Calculated properties

Compound, Symmetry, System, Theory, Remark, Result, experiment
Pb4SnSe3Te2, I4mm, -1% biaxial strain in the (001) plane, GFN1-xTB (tight binding), -, E_strain 5.094 meV per atom; average in-plane stress (tensile positive) -3.094 GPa, -
ZnBeSeTe, Ima2, -, PET-OMAD-S (machine-learned potential), -, volume 22.2 Å3/atom, -
Ga5In2N7, R3m, -, MACE-MPA-0 (machine-learned potential), -, C44 54.05 GPa; polycrystalline Poisson's ratio ν (Hill average) 0.277; Vickers hardness (empirical model) 10.85 GPa; polycrystalline longitudinal sound velocity 6.109 km/s; transverse sound velocity v_t of the polycrystalline aggregate 3.396 km/s; θ_D from elastic constants 480.4 K, -
GaMg2N, R-3m, -, PBEsol, -, C13 20.93 GPa; C33 103.4 GPa; C44 14.72 GPa; polycrystalline Poisson's ratio ν (Hill average) 0.280; polycrystalline longitudinal sound velocity 5.588 km/s; transverse sound velocity v_t of the polycrystalline aggregate 3.090 km/s, -
Si2CP4, Aea2, -, HSEsol, -, calculated energy band gap 0.45 eV, -
GaNi6Ti, P4/mmm, -, PBEsol, -, calculated energy band gap 0.00 eV, -
ReMoTiS6, P3m1, under 1 GPa, rVV10, -, density of electronic states g(E) within roughly 0.2 eV on either side of the Fermi level 0.450 states/eV per atom; spin polarization ratio near the Fermi energy 30.87 %; largest local spin magnetic moment μ_spin 0.310 μB, -
Ta7ZrC4, Pm, -, SCAN, -, density of electronic states g(E) within roughly 0.4 eV on either side of the Fermi level 0.436 states/eV per atom, -
LiSnCl3, P1, -, DD-r2SCANH, -, calculated energy band gap 5.06 eV, -
Fe3MnHf4, P4/mmm, -, LDA, doubtful: it includes the strain energy of another functional's geometry, enthalpy of formation -0.33 eV/atom, -
RhYH6, R-3m, -, SevenNet-0 (machine-learned potential), without LO-TO splitting, highest phonon wavenumber at q = 0 (without LO–TO splitting) 1789 1/cm, -
C10H4O2Se4, P-1, -, r2SCAN+D3(BJ), doubtful: the cell isn't fully relaxed, reciprocal of the direction-averaged inverse hole effective mass 2.369 m_e, -
RhLiNa2H6, P-3m1, -, r2SCAN, -, softest optical mode frequency at q = 0 (negative if unstable) 135.9 1/cm, -
PtLuSi, I41md, -, PBEsol, -, volume 18.9 Å3/atom, -
ScBi3Ru2O9, C2/m, -, rMS-RPBEl, -, net spin moment 0.15 μB per atom, -
Sn4Ti7, R-3m, -, PBEsol, -, volume 18.4 Å3/atom, -
TiZr2Se3Te3, P3m1, under 4.5 GPa, rev-vdW-DF2, -, density of electronic states g(E) within roughly 0.2 eV on either side of the Fermi level 0.340 states/eV per atom, -
RhTi5, C2/m, -, PBEsol, -, volume 15.6 Å3/atom, -
Ti2Ba3O7, Imm2, -, r2SCAN-L, -, average electron effective mass 0.96 m_e, -
ScTaS4, P2/m, -, rVV10, without LO-TO splitting, highest phonon wavenumber at q = 0 (without LO–TO splitting) 347 1/cm, -
γ-InSe, R3m, -1% uniaxial strain along [1-100], rev-vdW-DF2, -, "calculated direct gap E_g,dir 0.209 eV", "unstrained InSe (rhombohedral, R3m): smallest direct gap 1.35 eV"
orthorhombic caesium lead bromide, -, under biaxial strain of -1% in the (010) plane, PET-MAD-S 1.6 (machine-learned potential), -, volume 38.0 Å3/atom, unstrained CsPbBr3 (Pnma): volume 39.83 Å³/atom (diffraction)
LaZnGe, P63/mmc, -, rev-vdW-DF2, -, enthalpy of formation -0.70 eV/atom, -
Li2RuO3, Immm, -, LAK, -, net spin moment 0.33 μB per atom, -
chalcopyrite lithium gallium diselenide, -, in the LiAlSe2 lattice, HSE06+BSE, -, BSE refractive index at 589 nm 2.671, -
Al2Dy6O, Fm-3m, -, HSE06, -, calculated energy band gap 0.00 eV, -
LiBiO3 (lithium bismuthate), R3c, in the LiNbO3 lattice, RS-DDH, -, "calculated direct gap E_g,dir 2.372 eV", unstrained LiBiO3 (Pccn): optical gap 1.8 eV (diffuse reflectance)
Al3Zn2NiY3, P-62m, -1% uniaxial deformation along [0001], LDA, -, density of electronic states g(E) within roughly 0.2 eV on either side of the Fermi level 0.684 states/eV per atom, -
Pd6Ca2B, Fm-3m, -, PET-MAD-S 1.6 (machine-learned potential), without LO-TO splitting, highest phonon wavenumber at q = 0 (without LO–TO splitting) 507 1/cm, -
Rb2SiH5F, I4mm, -, PET-MAD-S 1.6 (machine-learned potential), -, C44 8.05 GPa; polycrystalline Poisson's ratio ν (Hill average) 0.282; polycrystalline longitudinal sound velocity 3.395 km/s; transverse sound velocity v_t of the polycrystalline aggregate 1.871 km/s; θ_D from elastic constants 249.6 K, -
α-CF4, C2/c, at 1.5 GPa, r2SCAN+D3(BJ), -, volume 10.8 Å3/atom, CF4 (C2/c) at ambient pressure: volume 13.32 Å³/atom (diffraction)
TiSiO4 (titanium orthosilicate), I41/a, +1.5% uniaxial deformation along [110], r2SCAN, doubtful, reciprocal of the direction-averaged inverse hole effective mass 1.505 m_e, -